Compound	Symmetry	System	Method	Remark	Work function Φ [eV]	measured
Bi<sub>3</sub>SbSeTe<sub>5</sub>	-	neutral Se antisite on the Bi site (SeBi) (site 1 of 3) in a sheet, supercell of 20 atoms	PBEsol+D3(BJ)	doubtful	4.99	-
delafossite PdCoO<sub>2</sub> (11-20) surface	-	8.4 Å thick	PBE	-	4.48	PdCoO2 (R-3m): work function 7.8 eV (single crystal, (0001) face, scanning tunnelling microscopy)
RuRhCoAl<sub>3</sub> (010) surface	Amm2, #38	8.3 Å thick	r2SCAN	-	4.79	-
AuCuSb<sub>2</sub> (10-10) surface	P-3m1, #164	14.9 Å thick	PBEsol	-	4.44	-
LuAl<sub>3</sub> (0001) surface	P6<sub>3</sub>/mmc, #194	9.2 Å thick	LDA	-	4.21	-
fcc palladium (110) surface	-	13.9 Å thick	PBE	-	4.87	work function 5.2 eV ((110) face)
In<sub>2</sub>Al<sub>5</sub> (100) surface	C2/m, #12	4.5 Å thick	LDA	-	4.36	-
Ru3Pt	Imm2	(100) surface, 4.1 Å film	r2SCAN	-	4.60	-
CoTe2	Pnnm	(010) surface, 9.3 Å film	PBE	-	4.69	-
α-manganese telluride (11-20) surface	P6<sub>3</sub>/mmc, #194	6.3 Å thick	PBEsol	not the ground state	4.55	MnTe (P63/mmc): work function 5.14 eV (film, UPS)
Ru2Ir	Immm	(100) surface, 8.1 Å film	r2SCAN	-	4.40	-
TiMoSi<sub>2</sub>	-	(100)-oriented film, film thickness ~8 Å, plane indexed on the ordered lattice	r2SCAN	-	4.32	-
PtNiAl<sub>2</sub> (100) surface	I4/mmm, #139	4.1 Å thick	LDA	-	4.90	-
W<sub>2</sub>MoSi<sub>6</sub> (001) surface	C222, #21	6.6 Å thick	HSE06+D3(BJ)-ATM	-	4.38	-
PdNi3	-	(110) film, about 8 Å thick ({111} on the underlying cubic axes), with Pt for the outermost Pd	PBEsol	-	5.38	-
MoReSe4	Cm	sheet, 2 layers	LDA	-	4.45	-
TaP	P-6m2	(11-20) surface, 6.6 Å film	LDA	doubtful	4.73	-
SrGa<sub>2</sub>H<sub>2</sub> (11-20) surface	P-3m1, #164	8.9 Å thick	PBE+rVV10L	-	3.73	-
Nb<sub>2</sub>C (diniobium carbide)	P-3m1, #164	(10-10) surface plane, 21.7 Å thick	revPBE	-	2.57	-
Au<sub>2</sub>Cu (0001) surface	P-3m1, #164	6.6 Å thick	LDA	doubtful: the k-mesh, or the interpolation on it, may be too coarse	5.13	-
Ni2GeSi	P21/m	(001) surface, 11.3 Å film	r2SCAN	-	4.58	-
Hf<sub>2</sub>Zr<sub>3</sub>C<sub>2</sub>N<sub>3</sub> (010) surface	Immm, #71	6.8 Å thick	PBEsol	-	2.74	-
NbWS<sub>2</sub>Se<sub>2</sub>	-	neutral Se vacancy defect (VSe) (next to 2 Nb and 1 W) in a sheet, supercell of 36 atoms	r2SCAN	doubtful	5.72	-
RhCo (11-20) surface	P-6m2, #187	8.0 Å thick	PBE	-	4.42	-
BeCo	Pm-3m	(110) surface, 7.3 Å film	PBE	-	4.96	-
TiCu<sub>2</sub> (001) surface	Cmcm, #63	10.9 Å thick	r2SCAN	-	4.60	-
In<sub>2</sub>Bi (11-20) surface	P6<sub>3</sub>/mmc, #194	10.8 Å thick	PBEsol	-	4.06	-
In<sub>2</sub>AsBi	-	Se replacing As (SeAs) in a sheet, 25% Se-doped	PBEsol	doubtful	4.08	-
Nb<sub>4</sub>TiN<sub>5</sub> (110) surface	I4/mmm, #139	8.8 Å thick	PBE	-	3.07	-
PtNiGeSi	-	(110)-oriented film, thickness ≈ 7 Å, indexed as {110} in the underlying tetragonal cell, Hf substituted for the outermost Ge	PBE	-	3.47	-
CoAl (cobalt aluminide)	R-3m, #166	(11-20) surface plane, 9.4 Å thick	PBEsol	-	4.19	-
TiNiSi<sub>2</sub> (100) surface	Pmn2<sub>1</sub>, #31	5.7 Å thick	revPBE	-	4.31	-